Within PBEsol, CuPt (P4/mmm) is found to have a volume of 13 Å³/atom.

Within PBE, a (100) slab of orthorhombic OsB<sub>2</sub> (film thickness 8.6 Å) (remark: doubtful: it includes the strain energy of another functional's geometry) is found to have a surface energy of 2.5 J/m2.

Within r2SCAN, neutral O in an interstitial position in Mg<sub>2</sub>SSe (R3m) (pure-element reservoirs, 32-atom supercell) is found to have a defect formation energy of -0.6 eV.

Within PBEsol, a neutral Sn-on-Si antisite defect (next to 4 Si) in SnSi<sub>3</sub> (P-4m2) (32 atoms per supercell) is found to have a mean outward shift of the defect site's first shell of neighbours of 0.184 Å and a largest shift of a host atom of 0.185 Å.

A neutral Se-on-Te antisite defect in NbSeTe (P-6m2) (pure-element reservoirs, 24-atom supercell) was studied in PBE (remark: doubtful: it includes the strain energy of another functional's geometry), where its defect formation energy equals -0.9 eV.

Within r2SCAN+D4, a nanosheet of BiSbTe<sub>3</sub> (R-3m) (2-layer slab) is found to have an ionization energy of 5.0 eV.

Within PBEsol, a (11-20) slab of Zn<sub>4</sub>CdS<sub>5</sub> (R3m) (film thickness 5.8 Å) is found to have a calculated band gap of 2.4 eV. Experimentally, Zn4CdS5 (alloy, F-43m) has a band gap of 3.25 eV (film, 190 nm, optical absorption).

Within PBE, a (11-20) slab of HgCdSe<sub>2</sub> (P3m1) (film thickness 4.4 Å) is found to have a surface energy of 0.1 J/m2.

Within MACE-MPA-0 (machine-learned potential), a (100) slab of ZrHfO<sub>4</sub> (Pmmn) (film thickness 3.6 Å) is found to have a surface energy of 0.8 J/m2.

Ge substituting for Al in GaAlO3 (R3c) (1 in 8) was studied in r2SCAN, where its substitution energy equals 6.8 eV.

Within PBE, Ag<sub>4</sub>SrAs<sub>2</sub> (R-3m) is found to have a lattice constant a of 4.614 Å, a lattice constant c of 24.42 Å, a density of 7.403 g/cm³, a mean distance to the nearest neighbour of 2.784 Å and a shortest distance between two atoms of 2.704 Å. Measurements on Ag4SrAs2 (R-3m) find a = 4.556 Å (single crystal, single-crystal X-ray diffraction).

Within PBE, Ru substituting for Fe (site 1 of 2) in NiFe (Cmmm) (1 in 18) is found to have a substitution energy of 0.5 eV.